1. tetragonal germanium(IV) sulfide (I4̄2d): PET-OMat-S (machine-learned potential) atomic volume 25.6 Å³ per atom; vs experimental value: volume 22.88 Å³/atom (diffraction)
2. TiMo (I4/mmm): rev-vdW-DF2 density of states within about 0.2 eV of the Fermi energy 1.337 states/eV per atom
3. HgZnSe2 (Pmn21): HISS calculated band gap 1.21 eV
4. Sc₂ZrGaC (P4/mmm): GGA-PBEsol wavenumber of the lowest-lying optical phonon at the Brillouin zone centre (negative if imaginary) 132.1 cm^-1
5. Ti₃AuN (Pm3̄m), +3% biaxial strain parallel to (001), zero out-of-plane strain: HSE density of states within about 0.2 eV of the Fermi energy 0.347 states/eV per atom, spin polarization near the Fermi level 27.75 %, largest local spin magnetic moment μ_spin 0.516 Bohr magnetons, energy relative to the unstrained structure 9.051 meV atom⁻¹, mean biaxial stress (tension positive) 9.347 GPa
6. RbK₃Tl₂I₆ (C2): r²SCAN atomic volume 45.4 Å³ per atom
7. TaRu2Co (P4/mmm): HSE density of states within about 0.2 eV of the Fermi energy 0.760 states/eV per atom, average Fermi velocity 5.237 10⁵ m/s
8. zinc germanium dinitride (R3̄m): HSE calculated minimum direct band gap 2.456 eV, reciprocal of the direction-averaged inverse hole effective mass 0.596 m_0; vs experimental value: ZnGeN2 (Pna21): band gap 3.2 eV
9. sodium bromide (P4₂/mnm): DD-PBE0 calculated band gap 7.70 eV; vs experimental value: NaBr (NaCl structure, Fm-3m): band gap 7.5 eV
10. PbSO (P2₁2₁2): LDA ΔHf -0.67 eV per atom
11. NaInSi (P4/nmm), on the lattice of NaAlSi: LDA density of states within about 0.2 eV of the Fermi energy 0.242 states/eV per atom
12. Nb₂W₂C₃ (Imm2): MS1 (remark: doubtful: it includes the strain energy of another functional's geometry) ΔHf -0.14 eV per atom
13. InSbS₃ (Cmc2₁), ε = +2.4% along [010], all other strain components zero: HSE06+D3(BJ) calculated minimum direct band gap 1.764 eV, energy relative to the unstrained structure 1.969 meV atom⁻¹, uniaxial stress (tension positive) 1.075 GPa
14. LaCuSb (P6̄m2), lattice parameters set to LaPtSb values: r²SCAN ⟨dNN⟩ 2.887 Å, mean distance d_avg of the 3 nearest atoms from the Cu site 2.636 Å
15. VPtS₃Te (P3m1): HISS calculated band gap 0.00 eV
16. MnGa (P2₁3): r²SCAN+rVV10 density of states within about 0.2 eV of the Fermi energy 0.536 states/eV per atom, spin polarization near the Fermi level -67.36 %, largest local spin magnetic moment μ_spin 3.364 Bohr magnetons